Calculated properties

According to PW91, scandium gold fluoride (ScAuF4) (R-3m) (at the lattice parameters of ScAgF4) has a calculated band gap of 0.58 eV.
At the HSE06@PBE level, gallium aluminum oxide (Ga3AlO6) (Cm) shows a calculated band gap of 4.54 eV. In experiments on Al0.5Ga1.5O3 (alloy, monoclinic beta, C2/m), the band gap is 5.15 eV (film, XPS energy loss onset).
According to GW (G0W0 from PBE), CdTiN2 (R-3m) has a calculated band gap of 1.57 eV.
According to mBJ, strontium cadmium phosphide (Sr2CdP2) (Ibam) has a calculated band gap of 1.73 eV.
At the GW (G0W0 from PBE) level, gallium aluminum oxide (GaAl3O6) (R3) shows a calculated band gap of 7.36 eV. In the lab, GaAl3O6 (alloy, R-3c) shows a band gap of 7.88 eV (film, XPS energy-loss onset).
According to r2SCAN, gallium arsenide (GaAs) (at the lattice parameters of AlAs) has a calculated band gap of 0.90 eV. In the lab, unstrained GaAs (F-43m) shows a band gap of 1.42 eV (300 K, bulk).
At the r²SCAN+D3(BJ)-ATM level, Si4C3Ge (Pm) (biaxially strained by -1% in the (001) plane) shows a calculated band gap of 0.00 eV.
At the r²SCAN+rVV10 level, Al7Ge2Si7 (P3m1) (on the lattice of Sn7Ge2Si7) shows a calculated band gap of 0.00 eV.
According to r²SCAN0, strontium zirconium titanium oxide (Sr2ZrTiO6) (Fm-3m) has a calculated band gap of 5.12 eV.
According to PBE0@PBE, Ge3SSeTe (Cm) (+6.75% shear, axes [010] and [001]) has a calculated band gap of 0.98 eV.
At the B3LYP level, mercury tin sulfide (HgSnS2) (P-6m2) shows a calculated band gap of 1.10 eV.
At the LDA level, calcium magnesium iron hydride (CaMgFeH6) (F-43m) (under biaxial strain of +1.5% in the (110) plane, other dimensions fixed) shows a calculated band gap of 1.44 eV.
According to LDA, barium zinc nitride (Ba2ZnN2) (I4/mmm) has a calculated band gap of 0.40 eV.
At the AM05 level, Fe9CoPd2 (P4/mmm) shows a calculated band gap of 0.00 eV.
At the PBEsol level, NbTaB2 (P4/mmm) shows a calculated band gap of 0.00 eV.
At the HSE06@PBE level, cadmium zinc telluride (Cd3ZnTe4) (Cm) (biaxially strained by -3% in the (001) plane) shows a calculated band gap of 1.44 eV.
At the PBE level, hexagonal tungsten trioxide (P6/mmm) (uniaxial [11-20] strain of +0.5%) shows a calculated band gap of 0.62 eV. Experimentally, WO3 (P6/mmm) has a band gap of 2.81 eV (nanostructure, UV-vis diffuse reflectance).
At the PBEsol+D3(BJ) level, SiGe5N8 (Pm) (+1.5% shear strain between [010] and [001]) shows a calculated band gap of 2.11 eV.
At the HSEsol level, MoCrO5S (Pm) (biaxially strained by -1% in the (001) plane) shows a calculated band gap of 2.14 eV.
According to WC, cesium rubidium tin chloride (CsRbSnCl6) (F-43m) has a calculated band gap of 2.53 eV.
At the PBEsol level, rhenium molybdenum oxide (ReMoO6) (P4212) (under biaxial strain of -3% in the (100) plane, other dimensions fixed) shows a calculated band gap of 0.00 eV.
According to HSE06@PBE, Cd3F2Br2Cl2 (Fmmm) (+2% [010] uniaxial strain, lateral dimensions fixed) has a calculated band gap of 3.44 eV.
At the PBEsol level, Li3Ag3PAs (P3m1) (+1% [0001] uniaxial strain, lateral dimensions fixed) shows a calculated band gap of 0.00 eV.
At the HSE06@PBE level, barium orthoplumbate (Ba2PbO4) (Pbam) shows a calculated band gap of 2.54 eV. When Ba2PbO4 (I4/mmm) is measured, the optical gap is 1.45 eV (from a Tauc plot, at an unstated temperature, by diffuse reflectance, on a powder).